First-principles data

Task: estimate the r2SCAN+rVV10 result for the (0 0 1) face of linzhiite (FeSi2) (film thickness 5.1 Å).
Answer: DOS near EF (about ±0.2 eV) 0.486 states/eV per atom

Q: What does HSE06 give for Ca4Ir2Rh2AlGa (space group C2)?
A: The theoretical band-gap energy is 0.0 eV.

Task: estimate the r2SCAN result for Pt5Mn (space group Cmmm).
Answer: magnetic moment per atom 0.9 μ_B/atom

Task: estimate the r2SCAN+SOC result for a Pd-for-Pt substitution (Pd_Pt) in In3PtY4 (space group P4/mmm) (site fraction 1/4).
Answer: DOS near EF (about ±0.4 eV) 0.567 states/eV per atom

Task: estimate the HSE06 result for Ag2BaBSe4 (space group I-42m).
Answer: theoretical band-gap energy 0.0 eV

Task: estimate the rVV10+SOC result for a sheet of GdTe3 (space group Cmcm) (1 layer).
Answer: work function Φ 5.0 eV

Task: estimate the r2SCAN result for the (10-10) surface of Nb6CN2 (space group P-31m) (13.8 Å film).
Answer: work function Φ 3.6 eV

Q: What does r2SCAN+SOC give for Hf substituting for Ti in B19 TiPd (space group Pmma) (1 in 16)?
A: The DOS near EF (about ±0.4 eV) is 1.045 states/eV per atom.

Task: estimate the r2SCAN result for the (0 1 0) face of Co2NbB2 (space group Cmc21) (film thickness 19.0 Å).
Answer: DOS near EF (about ±0.2 eV) 0.674 states/eV per atom

Task: estimate the LDA result for ZrAg3KSe2S2 (space group Cmm2).
Answer: energy of mixing ΔE_mix (reference states: KAg3ZrSe4 and KAg3ZrS4, both in space group P-43m) -14.14 meV per atom and direction-averaged hole mass mh (harmonic mean) 0.750 m0

Task: estimate the r2SCAN+SOC result for the (1 1 0) face of RhRuMgSi (space group F-43m) (film thickness 8.4 Å) (remark: doubtful).
Answer: DOS near EF (about ±0.2 eV) 0.514 states/eV per atom

Task: estimate the PBEsol result for a Bi-for-Ni substitution (Bi_Ni) in NiPdGe (space group P4/nmm) (site fraction 1/8).
Answer: DOS near EF (about ±0.4 eV) 0.468 states/eV per atom

Q: What does HSE06 give for the (0 1 0) face of CdPb2SeTe2 (space group Imm2) (film thickness 12.4 Å)?
A: The conduction band minimum below the vacuum level is 3.9 eV.

Q: What does LDA give for the (001) surface of MgAgBi (space group P4/nmm) (6.9 Å film) (remark: doubtful)?
A: The work function Φ is 3.6 eV.

Task: estimate the r2SCAN result for a neutral O monovacancy (V_O) (next to 3 Mn and 1 Ni) in inverse spinel Mn2NiO4 (space group Imma) (calculated in a cell of 28 atoms).
Answer: theoretical largest spacing between adjacent energy levels near the Fermi level 0.292 eV and theoretical occupied-unoccupied gap 0.292 eV

Q: What does r2SCAN give for ordered Sn0.5Ge0.5Se2 (space group P-42c)?
A: The direction-averaged hole mass mh (harmonic mean) is 0.431 m0.

Task: estimate the PBEsol result for MnPbMg2O6 (space group R3).
Answer: longitudinal wave velocity of the polycrystalline aggregate 6.515 km s⁻¹, transverse elastic wave velocity in the polycrystal 3.556 km s⁻¹ and Debye temperature from elastic wave velocities 534.8 K

Q: What does LDA give for the (0001) surface of InSnI3 (space group R-3) (7.8 Å film)?
A: The valence band maximum below the vacuum level is 5.2 eV.

Q: What does PET-MAD-S 1.6 (machine-learned potential) give for Al2AsSb (space group Pmc21)?
A: The lowest optical-branch frequency at the BZ center (negative for an imaginary mode) is 54.70 cm⁻¹.

Task: estimate the HSE06 result for the (1 0 1) face of CuHfGe2 (space group P4/nmm) (film thickness 6.9 Å).
Answer: theoretical band-gap energy 0.0 eV
Experiment gives bulk CuHfGe2 (P4/nmm) a band gap of 0 eV (a metal, no gap).

Task: estimate the v2-sregTM result for a Ge-for-Si substitution (Ge_Si) (site 5 of 5) in W4TaSi10 (space group I4/mmm) (Ge doping level: 5%).
Answer: DOS near EF (about ±0.4 eV) 0.178 states/eV per atom

Task: estimate the r2SCAN+rVV10 result for the (0 0 1) face of Mn3P (space group Cmcm) (film thickness 5.2 Å) (remark: not the ground state).
Answer: DOS near EF (about ±0.2 eV) 0.566 states/eV per atom, spin polarization ratio near the Fermi energy -20.95 % and maximum local spin moment 3.995 Bohr magnetons

Q: What does PBEsol give for a (110) film of CrIr4 (about 8 Å thick ({210} on the underlying cubic axes), with Co for the outermost Ir)?
A: The DOS near EF (about ±0.2 eV) is 1.390 states/eV per atom, the spin polarization ratio near the Fermi energy is -4.96 % and the maximum local spin moment is 1.612 Bohr magnetons.

Q: What does PBEsol give for the (1 0 0) face of Bi2Pd4Ca (space group P42/mnm) (film thickness 12.0 Å)?
A: The theoretical band-gap energy is 0.0 eV.